- SrCaSn2S4 in P2/m: PET-OMat-S (machine-learned potential) volume 26 Å³ per atom
- AgGaSe2 in P42/m: DFT-PBEsol (remark: without LO-TO splitting) highest-frequency Γ mode without LO–TO splitting 279 cm-1; vs measured: AgGaSe2 (I-42d): highest zone-centre phonon = 252.1 cm⁻¹ (polarised infrared spectroscopy)
- MoW$_{2}$Si in Ama2: DFT-r2SCAN bulk resistivity at room temperature 14 uOhm cm
- NaLaOTe in P4/nmm: DFT-PBEsol static dielectric constant 17
- PtRu in P4/mmm, +1.8% shear strain between [100] and [001]: DFT (LDA) lowest zone-centre optic mode frequency (negative when imaginary) 163.3 cm-1
- Mg$_{2}$BaH$_{6}$ in P4/mmm: DFT-PBEsol average electron effective mass 0.38 m0
- AlSb (aluminum antimonide) in P6$_{3}$/mmc: AM05 volume 23 Å³ per atom; vs measured: AlSb (F-43m): volume = 28.86 Å³/atom (diffraction)
- HfTiGe2Si2 in C2: rSCAN (remark: doubtful: it includes the strain energy of another functional's geometry) heat of formation -0.4 eV per atom
- Cs2K2OAt2 in I4/mmm: DFT-PBEsol (remark: doubtful: two programs disagree under PBEsol) polycrystalline Poisson's ratio ν (Hill average) 0.332
- NaHSe (sodium hydrogen selenide) in R$\bar{3}$m: DFT-r2SCAN volume 19 Å³ per atom
- Al$_{2}$Ga$_{2}$As$_{3}$Sb in Fmm2: HLE16 m$_{h}$* (harmonic average over directions) 0.174 m0
- Hg3BiClI2 in Pm: PET-MAD-S 1.6 (machine-learned potential) volume 38 Å³ per atom
- SnHf$_{3}$S$_{8}$ in P2: WC (remark: doubtful: the gap is so narrow that the bands may be inverted) average electron effective mass 0.59 m0
- SnO (tin monoxide) in P6$_{3}$mc: HISS theoretical minimum direct band gap 1.507 eV; vs measured: SnO (P4/nmm): smallest direct gap = 2.5 eV
- trigonal selenium in P3$_{1}$21, +1.5% biaxial strain in the (0001) plane: rev-vdW-DF2 lowest zone-centre optic mode frequency (negative when imaginary) 118.7 cm-1, lattice thermal conductivity at 300 K, averaged over x, y and z 2.328 W m⁻¹ K⁻¹, basal-plane (⊥ c) lattice thermal conductivity at T = 300 K 1.295 W m⁻¹ K⁻¹, c-axis lattice thermal conductivity at 300 K 4.392 W m⁻¹ K⁻¹, orientation-averaged phonon thermal conductivity at 300 K for isotopically pure material 2.370 W m⁻¹ K⁻¹; vs measured: unstrained Se (gray (trigonal), P3121): thermal conductivity = 1.31 W/(m K) (in the basal plane, 298 K); unstrained Se (gray, P3121): thermal conductivity = 4.52 W/(m K) (along c, 300 K); unstrained Se (hexagonal, P3121): thermal conductivity = 0.02 W/(cm K) (300 K)
- InGaZnO$_{4}$ (IGZO) in R3m: r²SCAN+D3(BJ) (remark: without LO-TO splitting) highest-frequency Γ mode without LO–TO splitting 656 cm-1
- LiPdZr$_{4}$ in P4/mmm: DFT-PBEsol lowest zone-centre optic mode frequency (negative when imaginary) 75.45 cm-1
- MgCdO2 in R-3m, +1.6% biaxial strain in the (0001) plane: DFT-r2SCAN (remark: without LO-TO splitting) highest-frequency Γ mode without LO–TO splitting 503 cm-1
- AlW$_{2}$ in I4/mcm: HSE12s (remark: without LO-TO splitting) highest-frequency Γ mode without LO–TO splitting 553 cm-1
- NbTa$_{2}$C$_{3}$ in Immm: DFT-r2SCAN electron-phonon coupling constant λ 0.909, electronic MFP λ$_{e}$ (T = 300 K) 3.703 nm
- ZrRuCoSi2 in I-4m2: DFT-r2SCAN heat of formation -0.8 eV per atom
- InAl2P2As in P3m1: DFT-HSE06 theoretical E$_{g}$ 1.4 eV
- SnSi$_{3}$Ge$_{4}$ in R3m: DFT-r2SCAN volume 23 Å³ per atom
- B$_{5}$N$_{4}$P in I$\bar{4}$m2: GFN1-xTB (tight binding) volume 7 Å³ per atom
- Ga$_{3}$BP$_{4}$ in P$\bar{4}$m2: DFT-PBEsol theoretical minimum direct band gap 0.542 eV
- Mo$_{3}$N$_{2}$ in R$\bar{3}$m: DFT-PBEsol volume 11 Å³ per atom
- PbHgAg$_{2}$S$_{2}$Te$_{2}$ in Fmm2: SOGGA volume 28 Å³ per atom
- Al$_{2}$Ca$_{2}$Se$_{5}$ in Ima2: DFT-HSE06 theoretical E$_{g}$ 1.5 eV
- CdSiGeO$_{5}$ in C2/c: DFT-HSE06 theoretical E$_{g}$ 3.9 eV
- ZnCd$_{3}$O$_{4}$ in Pm, +3.6% shear strain between [001] and [010]: PET-OMAD-S (machine-learned potential) (remark: without LO-TO splitting) highest-frequency Γ mode without LO–TO splitting 496 cm-1
- Ca$_{4}$AsPO in I4mm: PET-OMat-S+D3(BJ) (machine-learned potential) bulk modulus B$_{0}$ 63 GPa
- Be$_{2}$Li$_{3}$NaTe$_{2}$S$_{2}$ in Cm: DFT-r2SCAN (remark: doubtful: the cell and its end members may not have kept one structure) E$_{mix}$ (ref. NaLi$_{3}$Be$_{2}$S$_{4}$ and NaLi$_{3}$Be$_{2}$Te$_{4}$, both Cm) 22.20 meV atom⁻¹